DFT results

Al2PAs (No. 160), +2.4% biaxial strain in the (0001) plane by WC => E_strain 12.77 meV per atom, mean in-plane stress (negative in compression) 3.840 GPa
Ba2Bi2O5 (No. 14) by GGA-PBE => lattice constant a 7.603 Å, cell parameter along the b axis 7.558 Å, unit cell dimension c 6.366 Å, density 7.139 g/cm³, average nearest-neighbour interatomic distance 2.240 Å, angle β between the conventional lattice vectors a and c 100.7 degrees [observed: a = 7.341, b = 7.579, c = 6.072 Å (synchrotron X-ray and neutron powder diffraction, on the paper's own axes)]
CdZnSeTe (No. 156) by GGA-PBE => calculated E_g (direct) 0.774 eV
gamma-indium monoselenide, at 3 GPa by PET-OMAD-S+D3(BJ) (machine-learned potential) => lowest zone-center optical phonon frequency (negative if imaginary) 39.36 cm^-1
Sc4In3N7 (No. 12), +1% uniaxial strain along [010] by GGA-PBE => m_e* 0.90 m_e
zinc-blende GaN (F-43m), +0.8% uniaxial strain along [001] by GW (G0W0 from PBE) => calculated E_g (direct) 2.382 eV [observed: unstrained GaN (zincblende, F-43m): band gap = 3.27 eV (direct)]
cubic SrHfO3 (Pm-3m) by GW (G0W0 from LDA) => calculated electronic band gap 5.69 eV [observed: band gap = 6.1 eV (cubic perovskite)]
LuTi5 (No. 191) by r²SCAN => D(E) averaged from about 0.2 eV below to about 0.2 eV above E_F 1.861 states/eV per atom
Ba3WS6 (Fm-3m), at 3 GPa by r²SCAN => lattice constant a 10.34 Å, density 4.741 g/cm³, average nearest-neighbour interatomic distance 2.655 Å, distance from barium to the closest atom in its first coordination shell 2.826 Å, longest Ba bond length in the first coordination shell 3.662 Å, volumetric strain -4.947 %
olivine magnesium orthosilicate by HSE06@PBE => calculated E_g (direct) 6.636 eV [observed: band gap = 8.7 eV (forsterite, 300 K, normal-incidence specular reflectance)]
orthorhombic InS (Pnnm), at 3 GPa by GGA-PBEsol (remark: without LO-TO splitting) => highest optical phonon frequency at Γ 315 cm^-1 [observed: InS (Pnnm) at ambient pressure: highest zone-centre phonon = 317.6 cm⁻¹ (single crystal, 300 K, Raman scattering)]
Fe4ZnB4Si (No. 65), spins ferromagnetic by PW91 => magnetic moment per atom 0.48 μ_B/atom
AuBiNb2O6 (Pmm2), -1.5% biaxial strain in the (100) plane by PET-MAD-S 1.6 (machine-learned potential) => E_strain 2.621 meV per atom, mean in-plane stress (negative in compression) -2.136 GPa
BC2N (No. 17), -1.6% biaxial strain in the (010) plane by r²SCAN => calculated E_g (direct) 2.502 eV
calcium sulfate (No. 216) by r²SCAN (remark: doubtful) => harmonic mean of the directional hole effective masses 4.051 m_e
GeSSe (No. 74) by GGA-PBE => density 4.644 g/cm³, average nearest-neighbour interatomic distance 2.497 Å, lattice constant a 7.002 Å, cell parameter along the b axis 7.387 Å, unit cell dimension c 10.16 Å, mean bond length between the Ge site and its 6 nearest neighbours 2.521 Å [observed: GeSSe (α): density = 4 g/cm³]
Na2TaNbO6 (C2) by GGA-PBE => formation energy -2.56 eV/atom
TaNbP2 (No. 7), +2% biaxial strain in the (001) plane by GGA-PBEsol => longest Ta bond length in the first coordination shell 2.553 Å, strain perpendicular to the (001) plane -1.826 %
Mo2S3Se (P3m1), +1.2% shear strain between [11-20] and [0001] by GFN1-xTB (tight binding) (remark: doubtful: it relaxed to a cell whose proportions differ from the given one's by over 8%) => m_e* 0.81 m_e
PtVGeSi (Pm) by PET-OMat-S (machine-learned potential) => bulk modulus B_0 146 GPa
HfSSe, 2D sheet, -1% biaxial strain in its plane by HSE06@PBE => ionisation energy 6.02 eV
rutile GeO2 (P42/mnm) by r²SCAN => density 6.196 g/cm³, average nearest-neighbour interatomic distance 1.881 Å, lattice constant a 4.414 Å, unit cell dimension c 2.878 Å, mean bond length between the Ge site and its 6 nearest neighbours 1.891 Å [observed: density = 6.286 g/cm³ (rutile, 293 K, X-ray), a = 4.396 Å (298 K, X-ray powder diffraction)]
LiCu3Ru2S6 (No. 12) by GGA-PBE => density 4.246 g/cm³, average nearest-neighbour interatomic distance 2.230 Å, lattice constant a 6.217 Å, cell parameter along the b axis 10.82 Å, unit cell dimension c 7.273 Å, angle β between the conventional lattice vectors a and c 108.8 degrees
MgPbN2 (No. 166) by GGA-PBEsol (remark: doubtful: the gap is so narrow that the bands may be inverted) => harmonic mean of the directional hole effective masses 0.633 m_e